K2LiBaBr5 (space group Cmc2_1) by r²SCAN+rVV10 -> avg. Bader charge (K) 0.84 e, avg. Bader charge (Li) 0.90 e, avg. Bader charge (Ba) 1.57 e, avg. Bader charge (Br) -0.83 e
TlC6OF5 (space group P-1) by r²SCAN+rVV10 -> atomic volume 12.7 Å³ per atom [experiment: volume = 13.41 Å³/atom (213 K, diffraction)]
CuU3O10 (space group P-1) by HSE06 -> computed band-gap energy 3.23 eV
Ti4Co5In (space group P4/mmm) by r²SCAN -> atomic volume 13.7 Å³ per atom